First-principles data

Formula, Symmetry, Case, Theory, Remark, Result, lab value
ordered Ba0.5Sr0.5TiO3, #38, [010] axis strained uniaxially by -1.5%, rigid-ion Morse (force field), doubtful, "elastic strain energy 1.367 meV atom⁻¹; σ (uniaxial, tension positive) -2.338 GPa", -
CoNi4Si10, I4/m, -, DFT (LDA), -, volume per atom 12 A^3/atom, -
LuNi5, #191, -, DFT-PBE, -, a-axis length 4.839 Å; cell length c 3.957 Å; theoretical density 9.694 g/cm^3; average nearest-neighbor distance 2.483 Å; shortest Lu nearest-neighbour distance 2.794 Å; longest Lu bond length in the first coordination shell 3.125 Å, a = 4.832 Å
H12CuSiN2O6, #2, -, DFT-HSE06, -, calculated energy gap 3.9 eV, -